First-principles data

r2SCAN meta-GGA run on rhombohedral Sc4Rh3 [R-3m] finished: volume per atom = 18.6 Å³/atom
r2SCAN meta-GGA run on orthorhombic Y2Sc5Ni3 [Cmc21] finished: volume per atom = 21.4 Å³/atom
r2SCAN meta-GGA run on hexagonal SrRh6Sb3As [P-6m2] finished: volume per atom = 17.7 Å³/atom
r2SCAN meta-GGA run on Hf2CoNiIr2Al2 [P-4m2] finished: volume per atom = 14.8 Å³/atom
r2SCAN meta-GGA run on orthorhombic ScPt [Cmcm] finished: volume per atom = 18.1 Å³/atom [expt.: ScPt (Pm-3m): volume 17.48 Å³/atom (diffraction)]
r2SCAN+rVV10 run on Na4Y3BiTe8 [R-3m] finished: volume per atom = 31.4 Å³/atom
r2SCAN meta-GGA run on rhombohedral Mg2Pt3In2 [R-3m] finished: volume per atom = 18.4 Å³/atom
r2SCAN meta-GGA run on NbVMoFe [F-43m] finished: volume per atom = 14.7 Å³/atom
r2SCAN meta-GGA run on tetragonal Ba4In2F [I4/mmm] finished: volume per atom = 39.6 Å³/atom
r2SCAN meta-GGA run on orthorhombic CaCuSi2 [Cmcm] finished: volume per atom = 17.5 Å³/atom
r2SCAN+rVV10 run on LuOCl [R-3m] finished: volume per atom = 18.1 Å³/atom
r2SCAN meta-GGA run on tetragonal CoRh4Pt [P4/mmm] finished: volume per atom = 13.6 Å³/atom
r2SCAN+rVV10 run on monoclinic C8H5NO5 [P21/c] finished: volume per atom = 9.6 Å³/atom
r2SCAN meta-GGA run on orthorhombic SmAgAs2 [Pnma] finished: volume per atom = 21.3 Å³/atom
r2SCAN meta-GGA run on cubic HfCu2Ag [Fm-3m] finished: volume per atom = 15.1 Å³/atom
r2SCAN meta-GGA run on orthorhombic NbV6W [Amm2] finished: volume per atom = 14.3 Å³/atom
r2SCAN meta-GGA run on tetragonal Ag2CuIn [I-4m2] finished: volume per atom = 16.9 Å³/atom
r2SCAN+U+rVV10 run on Na2Mn3Br8 [R-3m] finished: volume per atom = 27.9 Å³/atom
r2SCAN meta-GGA run on monoclinic Ag7Se3S [Cm] finished: volume per atom = 22.0 Å³/atom
r2SCAN meta-GGA run on hexagonal ZrNb2B6 [P6/mmm] finished: volume per atom = 9.6 Å³/atom
r2SCAN+U+rVV10 run on Fr2MnBr4 [P21/m] finished: volume per atom = 39.4 Å³/atom
r2SCAN meta-GGA run on trigonal K3TmOs2O9 [P-3m1] finished: volume per atom = 12.8 Å³/atom
r2SCAN meta-GGA run on rhombohedral La2Th5O13 [R3m] finished: volume per atom = 15.6 Å³/atom
r2SCAN meta-GGA run on tetragonal ordered LaRh2Sn1.5Ge0.5 [P-4m2] finished: volume per atom = 21.1 Å³/atom